DFT results

La$_{3}$YS$_{4}$ [Pm$\bar{3}$m, No. 221]
functional: PET-OMAD-S (machine-learned potential)
V/N: 23 Å^3/atom

InBPSb [R3m], +3% biaxial strain in the (0001) plane
functional: DFT-PBEsol
V/N: 23 Å^3/atom

Al3Cu [Pm-3m]
functional: DFT (LDA)
V/N: 14 Å^3/atom

CuAu-ordered GaAlAs$_{2}$, +2.4% biaxial strain in the (110) plane
functional: DFT-PBEsol
V/N: 24 Å^3/atom

BAl2P3 [P3m1]
functional: PET-MAD-S 1.6+D3(BJ) (machine-learned potential)
V/N: 17 Å^3/atom

B3 ZnO, -2% uniaxial strain along [001]
functional: PET-MAD-S 1.6+D3(BJ) (machine-learned potential)
V/N: 12 Å^3/atom
expt.: unstrained ZnO (P63mc): volume = 11.90 Å³/atom (293 K, diffraction)

CsAu [Pm$\bar{3}$m, No. 221]
functional: PET-OMAD-S (machine-learned potential)
V/N: 36 Å^3/atom
expt.: volume = 38.71 Å³/atom (diffraction)

NaCl-type SrSe
functional: DFT-PBEsol
V/N: 30 Å^3/atom
expt.: volume = 30.23 Å³/atom (diffraction)

wurtzite InN [P63mc]
functional: r2SCAN+D3(BJ)
V/N: 15 Å^3/atom
expt.: volume = 15.39 Å³/atom (diffraction)

VWC [I$\bar{4}$m2, No. 119]
functional: DFT-r2SCAN
V/N: 12 Å^3/atom

YAlN$_{2}$ [P3m1, No. 156], -2% biaxial strain in the (0001) plane
functional: DFT-PBEsol
V/N: 14 Å^3/atom

rock-salt HfN [Fm$\bar{3}$m, No. 225], at 3 GPa
functional: DFT-PBEsol
V/N: 11 Å^3/atom
expt.: HfN (Fm-3m) at ambient pressure: volume = 11.53 Å³/atom (diffraction)

SiGe [P$\bar{6}$m2, No. 187]
functional: GFN1-xTB (tight binding)
V/N: 23 Å^3/atom

ScAlN$_{2}$ [P$\bar{4}$m2, No. 115], +2% biaxial strain in the (001) plane
functional: DFT (LDA)
V/N: 12 Å^3/atom

KTaO3 [Pm-3m]
functional: DFT-PBE
V/N: 13 Å^3/atom
expt.: volume = 12.69 Å³/atom (298 K, diffraction)

TaAs2 [I4/mmm]
functional: PET-OMAD-S (machine-learned potential)
V/N: 16 Å^3/atom

AuPd$_{2}$In [P3m1, No. 156]
functional: PET-OMat-S (machine-learned potential)
V/N: 18 Å^3/atom

HfZrCN [P3m1, No. 156]
functional: DFT-PBE
V/N: 12 Å^3/atom

GeC [R-3m], -1.2% biaxial strain in the (0001) plane
functional: MACE-MPA-0 (machine-learned potential)
V/N: 13 Å^3/atom

AlB2-type MgB$_{2}$
functional: DFT-r2SCAN
V/N: 10 Å^3/atom
expt.: volume = 9.68 Å³/atom (diffraction)

TlBiTe$_{2}$ [R$\bar{3}$m, No. 166]
functional: DFT (LDA)
V/N: 32 Å^3/atom

TiCu2Al [Fm-3m], at 16 GPa
functional: PET-OMAD-S (machine-learned potential)
V/N: 12 Å^3/atom
expt.: TiCu2Al (Fm-3m) at ambient pressure: volume = 13.66 Å³/atom (diffraction)

B2 ScCd [Pm-3m]
functional: DFT-PBE
V/N: 22 Å^3/atom

PbF$_{2}$ [Fm$\bar{3}$m, No. 225], at 20 GPa
functional: DFT-PBEsol
V/N: 14 Å^3/atom
expt.: PbF2 (Fm-3m) at ambient pressure: volume = 18.02 Å³/atom (diffraction)